Fe38O39 (P-1) by r2SCAN+U => atomic volume 10.3 A^3/atom
scheelite-type BaMoO4 (I41/a) by PBE0 => atomic volume 16.8 A^3/atom [expt.: volume = 16.67 Å³/atom (298 K, diffraction)]
Zr3S (Cmcm) by r²SCAN => atomic volume 19.6 A^3/atom
HfZr3 (P6/mmm) by r²SCAN => atomic volume 22.8 A^3/atom
ZrFe4Al (F-43m) by r²SCAN => atomic volume 13.6 A^3/atom
OsPS (P21/c) by r2SCAN+rVV10 => atomic volume 15.1 A^3/atom
Hf6Co8Be15 (Fm-3m) by r²SCAN => atomic volume 11.2 A^3/atom
PbO (P4/nmm) by r2SCANh => atomic volume 21.2 A^3/atom [expt.: volume = 19.65 Å³/atom (30 K, diffraction)]
ZrNbGa (P63/mmc) by r²SCAN => atomic volume 18.3 A^3/atom
BiGeTe3 (P-31m) by optB86b-vdW => atomic volume 33.7 A^3/atom
CaAgSb (Pnma) by r2SCAN+rVV10 => atomic volume 24.6 A^3/atom [expt.: volume = 24.75 Å³/atom (diffraction)]
W2N3 (Cm) by r²SCAN => atomic volume 10.9 A^3/atom
Ca2ZnSi (P21/m) by r²SCAN => atomic volume 24.7 A^3/atom
Mn2V3O8 (P63) by HSE06 => atomic volume 11.1 A^3/atom
As2S5 (Fdd2) by r2SCAN+rVV10 => atomic volume 26.9 A^3/atom
SiSeS (P21/c) by r²SCAN => atomic volume 26.8 A^3/atom
Cr2TiSe4 (Cm) by r²SCAN => atomic volume 20.3 A^3/atom
cubic Zr3N4 by r²SCAN => atomic volume 11.1 A^3/atom [expt.: volume = 10.94 Å³/atom (diffraction)]
LaCrO4 (P21/c) by HSE06 => atomic volume 13.7 A^3/atom
Nd2ThSi4 (Immm) by r²SCAN => atomic volume 22.5 A^3/atom
Ag2F3 (R-3c) by r²SCAN => atomic volume 15.2 A^3/atom
NbRh6Be5 (Immm) by r²SCAN => atomic volume 11.6 A^3/atom
Zn4Se3S (R3m) by r²SCAN => atomic volume 21.9 A^3/atom
Ni2Pd3 (C2/c) by r²SCAN => atomic volume 13.5 A^3/atom
Li3SrPd (P21/m) by r²SCAN => atomic volume 23.4 A^3/atom
AcVO4 (I41/amd) by r2SCAN+U => atomic volume 16.4 A^3/atom
Ag2NiF4 (P21/c) by r²SCAN => atomic volume 12.9 A^3/atom
Pr2CoC (Immm) by r²SCAN => atomic volume 23.6 A^3/atom
Ag3AuS2 (R-3m), without spin polarization by r2SCAN+rVV10 => atomic volume 27.9 A^3/atom [expt.: Ag3AuS2 (P4132): volume = 19.13 Å³/atom (diffraction)]
Bi2FeGaO6 (R3) by HSE06 => atomic volume 12.4 A^3/atom
LaMn2GeN (Cmcm) by r²SCAN => atomic volume 16.7 A^3/atom
MnN (F-43m) by r2SCAN+rVV10 => atomic volume 10.8 A^3/atom